Simulation summary

| compound | symmetry | system | method | theoretical minimum direct energy gap [eV] | experiment |
|---|---|---|---|---|---|
| ScAlO<sub>3</sub> (scandium aluminum oxide) | R3c | under biaxial strain of +3% in the (0001) plane | DFT (PBE) | 4.413 | - |
| Si | - | - | HSE06 hybrid DFT | 3.317 | smallest direct gap 3.4 eV (diamond, approximate) |
| Zn6SSe5 | P3m1 | - | DFT (PBEsol) | 1.110 | - |
| Ti<sub>3</sub>Pt<sub>3</sub>Ge<sub>2</sub>Si | P3m1 | (0001) plane strained biaxially by +1%, remaining dimensions unchanged | DFT-LDA | 1.259 | - |
| ordered Mg<sub>0.5</sub>Zn<sub>0.5</sub>O | Cm | - | HSE06@PBE | 3.625 | Mg0.5Zn0.5O (alloy, P63mc): band gap 4.5 eV (film) |
| MoS<sub>3</sub> (molybdenum sulfide) | - | 2D slab | HSE06@PBE | 1.674 | - |
| PbF<sub>2</sub> (lead fluoride) | Fm-3m | - | GW (G₀W₀@LDA) | 6.875 | band gap 5.0 eV (cubic) |
| rock-salt CsBr | - | - | GW (G₀W₀@PBE) | 6.900 | CsBr (Pm-3m): band gap 7.3 eV |
| wurtzite ZnS | - | under biaxial strain of -1.2% in the (11-20) plane | HSE06@PBE | 3.270 | unstrained ZnS (2H, P63mc): band gap 3.91 eV (2 K, gap at Gamma) |
| ZrSiO<sub>4</sub> | Cmmm | - | revPBE | 1.533 | - |
| ordered Ge<sub>0.75</sub>Si<sub>0.25</sub> | P-6m2 | - | r2SCAN meta-GGA | 0.580 | - |
| ZrNI | - | 2D slab | PW91 | 1.806 | - |
| In3AlN4 | Pm | - | HSE06@PBE | 1.343 | - |
| In4SSe5 | - | sheet | DFT (PBEsol) | 0.441 | - |
| Y2GeSiO7 | Cm | - | HSEsol | 6.196 | - |
| Zr<sub>3</sub>Si<sub>3</sub>N<sub>8</sub> | R3 | under biaxial strain of -1.2% in the (0001) plane | DFT-LDA | 2.381 | - |